First-principles data

When C4H10Se in P1 is calculated with r2SCAN+D3(BJ) (remark: doubtful: the k-points may have missed a band edge, or a crossing of bands), the electron effective mass m* is 1.19 m₀.
We ran HSE06 on AlB₂Mn₂ MAB phase and found that its theoretical VBM–CBM gap is 0.00 eV. Measurements on AlB2Mn2 (Cmmm) find a band gap of 0 eV (metallic, no gap).
When W2MoCo2Ni7 in C2/m (-4.5% biaxial strain in the (010) plane, other dimensions held) is calculated with r²SCAN, the ⟨d_NN⟩ is 2.398 angstrom, the smallest first-neighbour distance of tungsten is 2.391 angstrom and the longest W–X distance (X = first-shell neighbor) is 2.545 angstrom.
When Ca₆MoO₁₂W in R-3 ([11-20] axis strained uniaxially by +2%) is calculated with r²SCAN, the total energy per atom referenced to zero strain is 2.501 meV/atom and the uniaxial normal stress (compression negative) is 2.988 GPa.
When Lu9ZnGa2 in Cmmm (on the lattice of Y9ZnGa2) is calculated with PBEsol+U, the theoretical VBM–CBM gap is 0.00 eV.
We ran WC on Al₃AsB₄N₆ in R3m ((0001) in-plane biaxial strain of +1.6%) and found that its electronic DOS in a window of about ±0.4 eV centered on the Fermi energy is 0.053 states/eV per atom.
When NbS₂Se₆W₃ in P-6m2 is calculated with r2SCAN+D3(BJ), the electronic DOS in a window of about ±0.4 eV centered on the Fermi energy is 0.191 states/eV per atom.
We ran GGA-PBEsol on Lu₂Pt₅Si₂ in P4/mmm and found that its lowest optical phonon frequency at Γ (imaginary shown as negative) is 71.40 cm-1.